Computed values

| crystal | symmetry | system | functional | remark | result | measured |
|---|---|---|---|---|---|---|
| Zn2SSe | R3m | at 4.5 GPa | PBEsol | - | calculated bandgap energy 1.6 eV | - |
| AgSe | I4/m | - | LDA | - | D(E) averaged from about 0.2 eV below to about 0.2 eV above EF 0.336 states/eV per atom | - |
| AgIn4 | R-3m | - | r2SCAN+D3(BJ) | - | average volume per atom 23 Å³ per atom | - |
| Ruddlesden-Popper Ba2SnO4 | I4/mmm | +1% uniaxial strain along [110] | HSE06 | - | strong-absorption onset (α = 10 μm⁻¹) 5.323 eV; reflectance R at λ = 589 nm 9.964 %; 589 nm refractive index 1.923; optical extinction coefficient at a wavelength of 589 nm 0.000; 193 nm refractive index 2.336; optical extinction coefficient at a wavelength of 193 nm 0.358 | - |
| C2ZnN2Se2 | C2/m | under an applied pressure of 0.5 GPa | LDA | - | average volume per atom 17 Å³ per atom | - |
| Rb3TcO4 | I-42m | -2% uniaxial strain parallel to [100] | mBJ | doubtful | hole conductivity effective mass (directional harmonic mean) 8.890 m_e | - |
| FeSCl | C2/m | - | rev-vdW-DF2+SOC | - | magnetic moment per atom 0.4 Bohr magnetons per atom | - |
| Nb15Mn | Cmmm | - | SOGGA | - | D(E) averaged from about 0.4 eV below to about 0.4 eV above EF 1.277 states/eV per atom | - |
| MgMoN2 | P-6m2 | - | r2SCAN | - | average volume per atom 10 Å³ per atom | MgMoN2 (P63/mmc): volume = 9.68 Å³/atom (298 K, diffraction) |
| Al2Ti2O7 | C2/c | +2.25% uniaxial strain along [001] | PET-OMAD-S (machine-learned potential) | - | average volume per atom 12 Å³ per atom | - |
| Te2Se | R3m | -2.4% (0001) biaxial strain | M05-2X | - | calculated smallest valence-to-conduction band gap at the same k-point 2.909 eV | - |
| Ge2Bi2S5 | P-3m1 | - | r2SCAN+rVV10 | - | average volume per atom 23 Å³ per atom | - |